DFT results

NiPt3Si4 (#11) | r²SCAN | volume per atom 14.3 Å^3/atom
Hf6Hg4Bi2N3 (#12) | r²SCAN | volume per atom 18.8 Å^3/atom
NaFeB2O5 (P-1) | r²SCAN | volume per atom 10.3 Å^3/atom
YOs3Be2Al6 (P6/mmm) | r²SCAN | volume per atom 14.5 Å^3/atom
BaCa4Cu2N4 (#130) | HSE | volume per atom 19.2 Å^3/atom [experimental value: volume 19.39 Å³/atom (diffraction)]
Au2Al3Pb (R-3m) | r²SCAN | volume per atom 21.0 Å^3/atom
Hf4In3AlC2 (#187) | r2SCAN+rVV10 | volume per atom 18.7 Å^3/atom
KSr2Cr4P4 (#12) | r2SCAN+rVV10 | volume per atom 22.1 Å^3/atom